## AlIn2ScN4 [Cmmm]
PET-MAD-S 1.6 (machine-learned potential) results
remark: without LO-TO splitting
highest zone-center phonon: 684 cm-1

## Al2BaSe4 [Ama2]
r2SCAN+D4 results
remark: without LO-TO splitting
highest zone-center phonon: 398 cm-1

## Ga2CuAsS2 [I-4m2], +2% uniaxial strain along [100]
DFT-HSE06 results
remark: without LO-TO splitting
highest zone-center phonon: 346 cm-1

## AgRh2La2 [P2/m], +2.4% biaxial strain in the (001) plane
PET-MAD-S 1.6 (machine-learned potential) results
remark: without LO-TO splitting
highest zone-center phonon: 168 cm-1

## Zn5CuY [P4/mmm]
PET-OMat-S (machine-learned potential) results
remark: without LO-TO splitting
highest zone-center phonon: 221 cm-1

## AlRu3Ti4 [P4/mmm]
DFT-PBEsol results
remark: without LO-TO splitting
highest zone-center phonon: 343 cm-1

## trigonal Ge2Bi2Te5
rVV10 results
remark: without LO-TO splitting
highest zone-center phonon: 145 cm-1

## InPtRhMn [F-43m]
DFT-HSE06 results
remark: without LO-TO splitting
highest zone-center phonon: 205 cm-1

## α-AlAgO2, +3% shear strain between [0001] and [11-20]
SG4 results
remark: without LO-TO splitting
highest zone-center phonon: 692 cm-1
lab value: unstrained AlAgO2 (3-layer polytype, R-3m): highest zone-centre phonon = 711 cm⁻¹ (powder, Raman)

## ZnHgSe2 [Cm], at 1 GPa
DFT-r2SCAN results
remark: without LO-TO splitting
highest zone-center phonon: 219 cm-1

## Al2GaN3 [Immm]
PET-OMAD-S (machine-learned potential) results
remark: without LO-TO splitting
highest zone-center phonon: 640 cm-1

## BeZnSeTe [Pmm2], +1.2% uniaxial strain along [001]
DFT-PBEsol results
remark: without LO-TO splitting
highest zone-center phonon: 489 cm-1